DFT results

VASP (PBEsol with hybrid band edges) predicts that BP, doped with 10^19 cm⁻³ Be, grown at 1100 °C with anion share 0.5 and 10^−1 bar of hydrogen, annealed at 600 °C has a log₁₀ of the free-hole density nh in cm⁻³ of 18.76 and a supersaturation expressed as a chemical potential difference of 0.0536 eV.
a learned potential, on slabs that it relaxed and DFT didn't gives CuLiNb2S4 (R-3m) (face: (0 0 1)) a Wulff-averaged surface energy from slabs optimized by a machine learning interatomic potential without DFT relaxation of 1.24 J/m², an area fraction of the dominant facet family in the Wulff shape (MLIP-relaxed slabs, no DFT relaxation) of 39 %, a flatness of the Wulff construction from slabs optimized with a machine-learned interatomic potential and not with DFT of 1.52, an equilibrium morphology elongation (slabs optimised with an ML potential, not with DFT) of 1, a Wulff particle sphericity Ψ (surface slabs relaxed by a machine-learning force field, not DFT) of 0.89 and an A({001})/A_total in the Wulff construction (slabs relaxed by MLIP only, not DFT) of 39 %.
VASP (PBEsol with hybrid band edges) predicts that BAs doped to 10^18.85 cm⁻³ with beryllium, grown at 900 °C in 10^−1 bar of hydrogen with the anion chemical potential a fraction 0.5 of the way from the anion-poor to the anion-rich limit, and subsequently annealed at 700 °C (remark: an upper limit) has a log10(compensating charge concentration [cm^-3]) of 12.
TASK predicts that F2Mg (P-31m) has a calculated difference between the minimum direct gap and the fundamental gap with the TASK functional of 0.00 eV.
VASP (PBEsol with hybrid band edges) gives Si, doped with 10^17.1 cm⁻³ B, grown at 475 °C a log₁₀ of the free-hole density nh in cm⁻³ of 17.08, an acceptor level measured from the valence-band edge of 0.0274 eV and a supersaturation expressed as a chemical potential difference of -0.168 eV.
r2SCAN+rVV10 gives the CsHf2N3 (0001) surface (P63/mmc) a surface energy σ of 0.40 J/m².
DFT (PBE) gives La2Rh (I4/mcm) a mean atomic volume of 28.3 A^3/atom.
r2SCAN+rVV10 predicts that BiI2La2 (R-3m) has a magnetization M of 0.00 μB per atom.
r2SCAN+U ΔSCF estimate predicts that BrH3K2Si (R3m) has an estimated energy gap from the Eu²⁺ 5d level to the bottom of the conduction band of 0.95 eV.
DFT (r2SCAN) predicts that Ge2NaO3Rb (R32) has a mean atomic volume of 18.8 A^3/atom.
Experiment gives CaMgSi (Pnma) a volume of 22.93 Å³/atom (296 K, diffraction). DFT (r2SCAN) gives CaMgSi (P-62m) a mean atomic volume of 22.7 A^3/atom.
r2SCAN+rVV10 predicts that Li8HgCd3Cl16 (Pm) has a mean atomic volume of 20.7 A^3/atom.
DD-r2SCANH with spin-orbit coupling predicts that LiLuO2 (I41/amd) has a calculated E_gap of 7.18 eV.
hybrid DFT (HSE06) predicts that hemimorphite (Zn4Si2O7(OH)2·H2O) has a calculated E_gap of 5.23 eV.
DFT (r2SCAN) predicts that GeNdNi2Si (I4mm) has a density of 7.47 g/cm^3, an E_compound − E_competing phases of -2 meV per atom and a density of states at the Fermi energy of 0.63 per eV per atom.
DFT (r2SCAN) gives the (0001) surface of Hf4CS (R3m) (another cut) a surface energy σ of 1.87 J/m².
Our DFT code (r2SCAN) gives WS2 with 10^20.3 niobium dopant atoms per cubic centimetre, synthesized at 1100 °C with the anion share set to 0.7 (remark: an upper limit) a log10(compensating charge concentration [cm^-3]) of 12.
DFT (r2SCAN) predicts that As3GeZr2 (Pmc21) has a ΔEf of -0.90 eV/atom.
DFT (PBE) gives rock-salt NPa a magnetization M of 0.00 μB per atom.
Our DFT code (PBEsol) predicts that Ru: the Ru(0001) surface with 1 Cu, 1 O and 1 H added, structure 452065 has an energy relative to the starting structure of -2.06 eV.
DFT (r2SCAN) gives Ca2ClF13P2 (P-1) a magnetization M of 0.00 μB per atom.
DFT (r2SCAN) predicts that ferruccite (BF4Na) has a calculated E_gap of 9.16 eV.
DFT (r2SCAN) gives Ni5Sb2 (C2/m) a density of 9.58 g/cm^3, an E_compound − E_competing phases of 21 meV per atom, an energy of cohesion of 4.18 eV/atom and a density of states at the Fermi energy of 0.73 per eV per atom.
DFT (r2SCAN) predicts that InPoTh (P-3m1) has a density of 8.47 g/cm^3, an E_compound − E_competing phases of 67 meV per atom, an energy of cohesion of 4.23 eV/atom and a density of states at the Fermi energy of 0.11 per eV per atom.